Calculated properties

compound & space group & system & expt. & functional & remark & calculated E_g [eV] \\
\hline
Mg2WGeO6 & R3 & - & - & B3LYP+D3(BJ) & - & 3.2 \\
hexagonal Laves phase NbFe2 & - & spins ferromagnetic & - & r²SCAN & - & 0.0 \\
PbTiBr6 & - & sheet, +0.8% uniaxial strain along a shortest lattice vector & - & PBEsol & - & 1.4 \\
CaZnO2 & P-4m2 & +0.75% biaxial strain in the (001) plane & - & PBE & - & 1.2 \\
Pb2SSe & P4/mmm, tetragonal & -2% uniaxial strain along [001] & unstrained PbS0.5Se0.5 (alloy, Fm-3m): band gap 0.33 eV (300 K) & PBEsol & doubtful: the gap is so narrow that the bands may be crossed or inverted & 0.0 \\
NaAu7O4 & C2/m & - & - & PBEsol0 & - & 2.3 \\
ZrSiS & P4/nmm & +0.8% uniaxial strain along [100] & unstrained ZrSiS (tetragonal layered, P4/nmm): band gap 0 eV (metallic, no gap) & PBE & - & 0.0 \\
NaLi3H8N4 & I-4, tetragonal & - & - & HSE06@PBE & - & 4.1 \\
tetragonal rutile SnO2 & - & - & band gap 3.5 eV (rutile) & r²SCAN & - & 1.8 \\
ThIrAl & P-62m, hexagonal & - & - & PBEsol & - & 0.0 \\
KYF4 & R-3m & -3.6% uniaxial strain along [11-20] & - & PBE0@PBE & - & 10.3 \\
Re3MoTe8 & P-6m2 & - & - & optB88-vdW & - & 0.0 \\
HfZrO4 & P4/mmm & at 4 GPa & - & PBE & - & 3.4 \\
AsSbSTe2 & R3m, rhombohedral & at 2 GPa & - & GW (G₀W₀@PBE) & doubtful: the step to a band edge, which was taken from another method's bands, may not hold here & 0.2 \\
L10 TiGa & - & -1.2% uniaxial strain along [001] & - & PBE & - & 0.0 \\
Li2TaNbO6 & Amm2 & +1.5% biaxial strain in the (100) plane & - & GW (G₀W₀@PBEsol) & - & 5.7 \\
Ge3SiO8 & P2, monoclinic & +1% biaxial strain in the (001) plane & - & PBEsol & - & 2.5 \\
AgLiTa2O6 & R3, rhombohedral & on the lattice of NaLiTa2O6 & - & PBE & - & 2.3 \\
Rb2TiF6 & P-3m1, trigonal & - & - & AM05 & - & 4.9 \\
MgSnN2 & R3m, rhombohedral & - & MgSnN2 (alloy, Fm-3m): band gap 2.3 eV & HSE06 & - & 0.6 \\
Zr3Si3N8 & R-3m, rhombohedral & - & - & HSE06@PBE & - & 2.4 \\
In8Se5S3 & P3m1, trigonal & - & - & PBEsol+D3 & - & 0.5 \\
CoNi4Si10 & I4/m & +3% shear strain between [001] and [100] & - & rSCAN & - & 0.0 \\
Sb2Te3 & Pnma & +2.4% uniaxial strain along [001] & unstrained Sb2Te3 (phase not stated): band gap 0.3 eV (thermal gap, slowly crystallized samples; zero gap also reported) & optB88-vdW & - & 0.4 \\
GaS & - & sheet, +1.2% biaxial strain in its plane & - & PBE & - & 2.0 \\
AgInTe2 & R3m, rhombohedral & -2.4% biaxial strain in the (11-20) plane & unstrained AgInTe2 (I-42d): band gap 1.03 eV & PBEsol & - & 0.0 \\
Si7Ge & P-43m, cubic & - & - & PBEsol & - & 0.3 \\
TeSe5 & P1, triclinic & -2% uniaxial strain along [001] & - & PBE & - & 0.4 \\
altaite (PbTe) & - & - & band gap 0.32 eV (rock salt, 300 K) & r²SCAN & - & 1.1 \\
SnO & Pmn21, orthorhombic & +1% biaxial strain in the (010) plane & unstrained SnO (P4/nmm): band gap 0.7 eV & LDA & - & 1.2 \\
δ-WN & P-6m2 & +5.4% shear strain between [11-20] and [0001] & - & PBEsol & - & 0.0 \\
CsK2 & P63/mmc, hexagonal & -3% biaxial strain in the (0001) plane, other dimensions held & - & PBEsol & - & 0.0 \\